Computed values

Crystal & Symmetry & Case & experiment & Theory & Remark & Result \\
\hline
YNbO4 & P2/c & started as P2/c & YNbO4 (C2/c): band gap 4.1 eV (powder, absorption edge and luminescence excitation) & PBE0@PBE & - & theoretical smallest direct gap 6.462 eV \\
TaFe6In6 & P6/mmm & - & - & GGA-PBE & - & magnetic moment 1.0 μB/atom \\
α-Sr2VO4 & I4/mmm & - & - & vdW-DF-cx & - & density of states within about 0.2 eV of the Fermi level 0.319 states/eV per atom; spin polarisation near the Fermi level 83.10 %; largest spin moment on one atom 0.744 μB \\
ZrMoN2 & P-6m2 & - & - & GGA-PBE & - & volume 11 Å³/atom \\
yttria & P4$_2$/mcm, #132 & - & Y2O3 (Ia-3): volume 14.90 Å³/atom (295 K, diffraction) & MACE-MPA-0 (machine-learned potential) & - & volume 16 Å³/atom \\
In$_5$As$_4$Sb & I-4m2, #119 & - & - & DFT-LDA & - & theoretical band gap 0.0 eV \\
HoFe4Al8 & #139 & - & - & GGA-PBE & - & volume 15 Å³/atom \\
MgCdGa$_2$Al$_2$O$_8$ & Imm2, #44 & +2% uniaxial strain along [100], other dimensions held & - & GGA-PBEsol & - & energy relative to the unstrained cell 3.440 meV/atom; uniaxial stress, positive in tension 5.563 GPa \\
simple cubic bismuth & Pm-3m, #221 & at 1 GPa & - & PBE+SOC & - & density of states within about 0.2 eV of the Fermi level 0.600 states/eV per atom; mean Fermi velocity 11.84 10⁵ m/s \\
Mg$_5$Se$_2$Te$_3$ & R3m, #160 & - & - & GGA-PBE & - & density 3.515 g/cm³; mean distance to the nearest neighbour 2.682 Å; lattice constant a 4.453 Å; lattice constant c 54.67 Å; mean distance from the Mg site to its 4 nearest neighbours 2.732 Å \\
3R-molybdenum disulphide & - & - & - & GFN1-xTB (tight binding) & doubtful: it relaxed to a cell whose proportions differ from the given one's by over 8% & lowest optical phonon at the zone centre (negative if imaginary) 239.8 cm⁻¹ \\
FeNbS$_4$ & - & isolated sheet & - & DFT-LDA & not the ground state & theoretical band gap 0.0 eV \\